Simulation summary

[r2SCAN] monoclinic FeCoNi2B4 (iron cobalt nickel boride) in Pm: minimum first-shell distance around Co = 2.101 Å, d_max from Co to its first coordination shell = 2.122 Å
[AM05] trigonal BiNi2F9 (bismuth nickel fluoride) in P321: N(E) within ~0.4 eV of E_F = 0.314 states/eV per atom, degree of spin polarisation around E_F = 24.15 %, maximum site-projected spin moment = 0.790 μ_B
[r2SCAN] tetragonal Ru2NiGeSi2 in P4/mmm: formation energy from the elements = -0.4 eV atom⁻¹
[mBEEF] orthorhombic intermetallic BaCaMg4Bi4 in Cmme (remark: doubtful: it includes the strain energy of another functional's geometry): formation energy from the elements = -0.6 eV atom⁻¹
[PET-MAD-S 1.6 (machine-learned potential)] rhombohedral B13C2 in R-3m: incompressibility = 181 GPa [measured: bulk modulus = 239 GPa (trigonal boron carbide, ordered, single crystal, 293 K, single-crystal XRD in diamond anvil cell)]
[MS0] trigonal Nb3CrAl2Si2 (niobium chromium aluminum silicide) in P3m1: N(E) within ~0.2 eV of E_F = 0.559 states/eV per atom
[LDA] monoclinic C22F14 in P21/c, ε_biax = -2% in the (010) plane: conduction-band effective mass = 3.06 m_0
[PET-OMat-S (machine-learned potential)] hexagonal UPt4B (uranium platinum boride) in P6/mmm, (11-20) biaxial strain, ε_∥ = +1.5%, ε_⊥ = 0: strain energy per atom = 9.307 meV per atom, average in-plane normal stress (+ tensile, − compressive) = 5.782 GPa
[HSE06] tetragonal MgHg2ZnTe4 (magnesium mercury zinc telluride) in P-4m2, [001] axis strained uniaxially by +0.5%: theoretical minimum direct band gap = 1.115 eV, direction-averaged hole mass m_h (harmonic mean) = 0.189 m_0, strain energy per atom = 0.073 meV per atom, σ (uniaxial, tension positive) = 0.143 GPa
[RPA@r2SCAN] tetragonal intermetallic Hf2Sn in I4/mcm: formation energy from the elements = -0.3 eV atom⁻¹
[r2SCAN] orthorhombic Ti3SiB in Cmcm, under 4 GPa pressure: d_max from B to its first coordination shell = 2.196 Å, relative volume variation = -2.531 %
[PBEsol] RuRhFe2P4 in Pm: formation energy from the elements = -0.7 eV atom⁻¹
[EV93] tetragonal intermetallic Cr2RhCu in P4/mmm: magnetization M = 0.0 μB per atom
[v2-sregTM] tetragonal CsMg2Cd2As3 (cesium magnesium cadmium arsenide) in P4mm: direction-averaged hole mass m_h (harmonic mean) = 0.419 m_0
[SevenNet-0 (machine-learned potential)] AlCoNiCu in Pmmm (remark: doubtful: it relaxed to a cell whose proportions differ from the given one's by over 8%): atomic volume = 12 Å³/atom
[HSE06] tetragonal intermetallic Zr8NiPdGa2 in P422: N(E) within ~0.4 eV of E_F = 0.865 states/eV per atom